First-principles data

1T-PdS$_2$ in P$\bar{3}$m1
functional: r2SCAN+D3(BJ)
mean atomic volume: 17 Å^3/atom
experiment: PdS2 (Pbca): volume = 18.99 Å³/atom (diffraction)